## cubic Cs2AgBiBr6, +1.2% equibiaxial strain in (001)
LDA results
volume: 34.2 Å³ per atom

## Cd2HfTiO6 (No. 146)
PET-OMat-S (machine-learned potential) results
volume: 12.9 Å³ per atom

## MgPbMo2O8 (No. 82)
HSE06 results
volume: 13.1 Å³ per atom

## Ga4N2AsSb (No. 156)
PBEsol results
volume: 16.9 Å³ per atom

## Au7Ge (Fm-3m)
PBEsol results
volume: 17.1 Å³ per atom

## C6H4Br2S (No. 14), under 1.5 GPa pressure
HSE06+D3 results
volume: 13.3 Å³ per atom
measured: C6H4Br2S (P21/c) at ambient pressure: volume 14.62 Å³/atom (173 K, diffraction)

## HfZr2Ni4Ge4 (Immm), +1% uniaxial strain along [100]
HSE06 results
volume: 14.9 Å³ per atom

## YFeO3 (No. 167)
SCAN+rVV10 results
volume: 11.2 Å³ per atom
measured: YFeO3 (Pnma): volume 11.19 Å³/atom (diffraction)

## Ni2CuZn (No. 225)
LDA results
volume: 10.8 Å³ per atom

## Au4Cu3 (No. 71)
SevenNet-l3i5 (machine-learned potential) results
volume: 15.5 Å³ per atom

## In3Ga4P3Sb4 (R3m)
PET-MAD-S 1.6 (machine-learned potential) results
volume: 27.6 Å³ per atom

## Sn2As2Te5 (P-3m1), -1% biaxial strain in the (0001) plane
r2SCAN+rVV10 results
volume: 29.5 Å³ per atom

## Ba2Ag4InSi3 (No. 115)
r2SCAN+rVV10+SOC results
volume: 22.7 Å³ per atom

## TaHf7N4 (No. 156), -0.8% equibiaxial strain in (0001)
PET-OMat-S (machine-learned potential) results
volume: 15.1 Å³ per atom

## MoTlBr6 (Fm-3m)
r2SCAN results
volume: 47.4 Å³ per atom

## Pb3SSeTe (No. 44)
PBEsol results
volume: 29.2 Å³ per atom

## Pt3Ag2Cu2 (No. 12)
PBEsol results
volume: 14.5 Å³ per atom

## Cu3AsS3Se (Aem2)
PBEsol results
volume: 18.5 Å³ per atom

## Hf2Nb2C3 (C2/m)
PBEsol results
volume: 13.1 Å³ per atom

## 2H-TaS2, +1.2% [1-100] uniaxial strain
r2SCAN+D3(BJ) results
volume: 19.4 Å³ per atom
measured: unstrained TaS2 (P63/mmc): volume 19.18 Å³/atom (diffraction)

## Rh4NiPtZn6 (No. 139)
r2SCAN results
volume: 13.2 Å³ per atom

## Ag2O (No. 136)
PBEsol results
volume: 15.2 Å³ per atom
measured: Ag2O (Pn-3m): volume 17.98 Å³/atom (diffraction)

## In5BP6 (C2/m), at 20 GPa
PBEsol results
volume: 16.0 Å³ per atom

## V4GaPb (No. 123)
PET-MAD-S 1.6 (machine-learned potential) results
volume: 15.2 Å³ per atom

## Y2ZrIr3 (No. 123)
LDA results
volume: 18.3 Å³ per atom

## alpha-Bi2O3 (P21/c), +1% uniaxial strain along [100]
SevenNet-l3i5 (machine-learned potential) results
volume: 17.2 Å³ per atom
measured: unstrained Bi2O3 (P21/c): volume 16.51 Å³/atom (diffraction)

## Sc2LiGa2 (No. 127)
SevenNet-l3i5 (machine-learned potential) results
remark: doubtful: it relaxed to a cell whose proportions differ from the given one's by over 8%
volume: 19.7 Å³ per atom

## V3Ge (Cmcm)
PET-OMAD-S (machine-learned potential) results
volume: 13.1 Å³ per atom
measured: V3Ge (Pm-3n): volume 13.55 Å³/atom (diffraction)

## Y3Rh2PdIn3 (No. 189)
PET-OMAD-S (machine-learned potential) results
volume: 20.7 Å³ per atom

## C2H6Cd (No. 14), under 2 GPa pressure
r2SCAN+D3(BJ)-ATM results
volume: 8.8 Å³ per atom
measured: C2H6Cd (P21/c) at ambient pressure: volume 11.16 Å³/atom (150 K, diffraction)

## CdCu7O8 (P3m1)
MACE-MPA-0 (machine-learned potential) results
volume: 12.1 Å³ per atom

## Ti3N4 (No. 62)
HSE06 results
volume: 9.8 Å³ per atom